{"compound": "zinc-blende BP", "system": "under uniaxial strain of -1% in the [111] direction", "method": "GW (G₀W₀@PBE)", "calculated smallest direct gap [eV]": 4.209, "experimental value": "BP (F-43m): smallest direct gap = 4.25 eV (film, photo- and electroreflectance)"}
{"compound": "TiNbO4", "space_group": "P-4m2", "method": "DFT-PBEsol", "magnetic moment [μB per atom]": 0.2}
{"compound": "ZrRuC", "space_group": "P-62m", "method": "DFT-PBE", "lattice constant a [Å]": 6.317, "lattice constant c [Å]": 3.303, "density [g/cm³]": 8.918, "mean distance to the nearest neighbour [Å]": 2.381}
{"compound": "CaF2", "space_group": "Fm-3m", "method": "GW (G₀W₀@PBE)", "calculated smallest direct gap [eV]": 11.03, "experimental value": "smallest direct gap = 12.1 eV (far-UV reflectance)"}
{"compound": "Mo6SbSe8", "space_group": "R-3", "method": "PET-OMAD-S (machine-learned potential)", "remark": "without LO-TO splitting", "highest zone-center phonon [cm⁻¹]": 304}
{"compound": "cubic Laves phase Au2Pb", "system": "biaxially strained by +2.4% in the (110) plane", "method": "EAM (force field)", "volume [Å³ per atom]": 21, "experimental value": "unstrained Au2Pb (Fd-3m): volume = 20.75 Å³/atom (diffraction)"}
{"compound": "Mn3PtNi2Sb3", "space_group": "P3m1", "system": "biaxially strained by -3% in the (0001) plane", "method": "DFT-PBEsol", "magnetic moment [μB per atom]": 1.3}
{"compound": "LaPt2B", "space_group": "P6_222", "method": "DFT-PBE", "lattice constant a [Å]": 5.564, "lattice constant c [Å]": 8.015, "density [g/cm³]": 12.52, "mean distance to the nearest neighbour [Å]": 2.374, "experimental value": "a = 5.522, c = 7.898 Å (diffraction)"}
{"compound": "Cr5Mn5Ni2O16", "space_group": "Cm", "method": "PBE+U", "largest spin moment on one atom [μB]": 4.550}
{"compound": "K8Te3Se", "space_group": "Pm-3m", "method": "MACE-MPA-0+D3(BJ) (machine-learned potential)", "longitudinal speed of sound in a polycrystal [km/s]": 2.855, "transverse speed of sound in a polycrystal [km/s]": 1.563, "elastic Debye temperature [K]": 149.7}
{"compound": "La3TiAl2O9", "space_group": "P4/mmm", "method": "AM05+U", "magnetic moment [μB per atom]": 0.1}
{"compound": "ZrTiGe2", "space_group": "Pmma", "method": "PET-OMat-S (machine-learned potential)", "formation energy [eV per atom]": -0.5}
{"compound": "CoPt2Ni", "space_group": "R-3m", "method": "DFT-PBEsol", "remark": "doubtful", "formation energy [eV per atom]": 0.0}
{"compound": "Ba2SnTiO6", "space_group": "P4/mmm", "system": "+1% biaxial strain in the (110) plane, other dimensions held", "method": "DFT-PBE", "remark": "doubtful", "hole mass (harmonic mean over directions) [m_e]": 1.311}
{"compound": "Cu2InAlO4", "space_group": "P-3m1", "method": "PBE+U", "remark": "doubtful", "hole mass (harmonic mean over directions) [m_e]": 2.095}
{"compound": "ZrTi3O8", "space_group": "C222", "system": "+1.6% biaxial strain in the (010) plane", "method": "DFT-PBE", "longest distance from O to its first shell of neighbours [Å]": 2.110, "strain normal to the (010) plane [%]": -2.152}